Computed values

## Nb2W2S5Se3 (P3m1), Bi substituting for Se (site 2 of 3), 1 in 9
DFT (LDA) results
density of states within about 0.4 eV of the Fermi energy: 0.371 states/eV per atom

## (110)-oriented 3C-silicon carbide surface (F-43m), slab thickness 9.3 Å, H-passivated
DFT (r2SCAN) results
valence band maximum below the vacuum level: 5.31 eV

## GeTiO3 (R-3)
hybrid DFT (HSE06) results
calculated E_g (direct): 2.346 eV

## Hf3W3C5 (Cm)
DFT (r2SCAN) results
density of states within about 0.4 eV of the Fermi energy: 0.346 states/eV per atom

## (110)-oriented B2 ScAg surface, film thickness 14.4 Å
WC results
E_vac − E_F: 3.12 eV

## zirconia, (010)-oriented slab, thickness of about 8 Å, with substitution of the outermost Zr by Hf
DFT (PBEsol) results
EA: 1.87 eV

## InBi2SbTe6 (Cm), 2D sheet, layer number N = 1
DFT (LDA) results
remark: doubtful: it includes the strain energy of another functional's geometry
E_f: -0.13 eV per atom

## (001)-oriented K2NiF4-type VSr2O4 surface, film thickness 6.3 Å
hybrid DFT (HSE06) results
remark: doubtful: this k-mesh is coarse for a metal
E_vac − E_F: 2.23 eV

## AuCu3-type ScIn3 (Pm-3m), (111) surface, 7.7 Å film
revPBE results
remark: doubtful: it includes the strain energy of another functional's geometry
surface energy σ: 0.47 J/m²

## (111)-oriented intermetallic CrAu3 surface (Pm-3m), film thickness 7.0 Å
DFT (PBEsol) results
surface energy σ: 1.14 J/m²

## Ga2Al3P4As (R3m)
PET-OMAD-S (machine-learned potential) results
volume: 20.8 Å³/atom

## CdI2-type platinum dioxide, 2D sheet, layer number N = 1
DFT (LDA) results
calculated energy band gap: 1.61 eV
lab value: PtO2 (P-3m1): band gap 1.3 eV (film, optical)